Sr2Co2O5 (Pmc21, #26)
functional: HSE
largest atomic moment: 2.92 μB
magnetisation: 0.00 T
experiment: SrCoO2.5 (Ima2): ordered moment = 3.12 μB (for Co, give or take 0.13, the larger of two, on the octahedral site, at 10 K, by neutron diffraction, on a powder)